Calculated properties

In4AlN2As3 (R3m, No. 160)
functional: r2SCAN
formation energy: -0.18 eV per atom

LuCuSrSe3 (Cmcm, No. 63)
functional: WC
formation energy: -1.60 eV per atom

Mg3RuPd2Sn3 (P-62m, No. 189)
functional: r2SCAN
formation energy: -0.43 eV per atom

Mo3WSe6S2 (Cm, No. 8)
functional: r2SCAN+D3(BJ)
formation energy: -0.80 eV per atom

ordered In0.5Ga0.5Se (C2/m, No. 12), two-dimensional crystal, 1 layer
functional: rev-vdW-DF2
formation energy: -0.45 eV per atom

Ti2Ni (I4/mcm)
functional: PBEsol
formation energy: -0.29 eV per atom
experiment: Ti2Ni (Fd-3m): formation enthalpy -75.9 kJ/mol (solution calorimetry in liquid Al)

PtGaSi (P4/nmm, No. 129)
functional: PET-OMat-S (machine-learned potential)
formation energy: -0.54 eV per atom

Co4Al3SiGe4 (I-42m, No. 121)
functional: r2SCAN
formation energy: -0.18 eV per atom

In4Al2P3Sb2As (R3, No. 146)
functional: HSE06
remark: doubtful: it includes the strain energy of another functional's geometry
formation energy: -0.29 eV per atom

mullite-type Bi2Al4O9
functional: LDA
remark: doubtful: it includes the strain energy of another functional's geometry
formation energy: -2.83 eV per atom

low-temperature monoclinic bismuth orthophosphate
functional: r2SCAN
formation energy: -2.09 eV per atom
experiment: formation enthalpy -1173 kJ/mol (monoclinic)

Cu3AgGe2S6 (P1, No. 1)
functional: PBEsol
formation energy: -0.32 eV per atom

Cd4ZnSeTe4 (I-4m2, No. 119)
functional: optPBE-vdW
remark: doubtful: it includes the strain energy of another functional's geometry
formation energy: -0.46 eV per atom

Y6Al2N (Fm-3m, No. 225)
functional: LDA
remark: doubtful: it includes the strain energy of another functional's geometry
formation energy: -0.68 eV per atom

Ti2PdSi2 (P4/mbm, No. 127)
functional: r2SCAN+SOC
formation energy: -0.81 eV per atom

AgInS2 (Pna21)
functional: PET-MAD-S 1.6 (machine-learned potential)
formation energy: -0.59 eV per atom

MgPb7Se8 (C2/m, No. 12)
functional: PET-OMAD-S (machine-learned potential)
formation energy: -0.61 eV per atom

Cd2ZnWO6 (P21/c, No. 14)
functional: HSE06
formation energy: -1.58 eV per atom

In2Ag4BiSb (Amm2, No. 38)
functional: optB88-vdW
remark: doubtful: it includes the strain energy of another functional's geometry
formation energy: 0.08 eV per atom

ScPd2Ga (Fm-3m, No. 225)
functional: HSE06
remark: doubtful: it includes the strain energy of another functional's geometry
formation energy: -1.04 eV per atom

AgPd5Cd2 (I4/mmm, No. 139)
functional: RPA@r2SCAN
formation energy: -0.29 eV per atom

ScCo2Zn (Cmcm, No. 63)
functional: vdW-DF-cx
remark: doubtful: it includes the strain energy of another functional's geometry
formation energy: -0.27 eV per atom

Mg2RhAl3 (R-3m, No. 166)
functional: BEEF-vdW
formation energy: -0.42 eV per atom

padmaite (PdBiSe)
functional: optB88-vdW
formation energy: -0.34 eV per atom